Simulation summary

| Formula | Space group | System | Method | Mean atomic volume [Å^3/atom] | experimental value |
|---|---|---|---|---|---|
| KLaRuO4 | #107 | biaxially strained by +3% in the (001) plane | r²SCAN | 14.1 | - |
| ordered Hf0.5Ti0.5N | #187 | - | GGA-PBE | 10.7 | - |
| wurtzite AlP | - | - | WC | 20.5 | - |
| NaBiS2 | #141 | biaxially strained by -1% in the (001) plane | GGA-PBEsol | 22.6 | - |
| rhombohedral WS2 | - | pressure: 1.5 GPa | GFN1-xTB (tight binding) | 16.5 | WS2 (R3m) at ambient pressure: volume 17.74 Å³/atom (diffraction) |
| InB3N4 | C2/m | - | r2SCAN+D3(BJ) | 10.4 | - |
| ordered AlP0.5As0.5 | #115 | biaxially strained by +2.4% in the (001) plane | GFN1-xTB (tight binding) | 21.9 | - |
| ordered Ni2Ge0.5Si0.5 | #31 | +2% [010] uniaxial strain | GGA-PBEsol | 11.1 | - |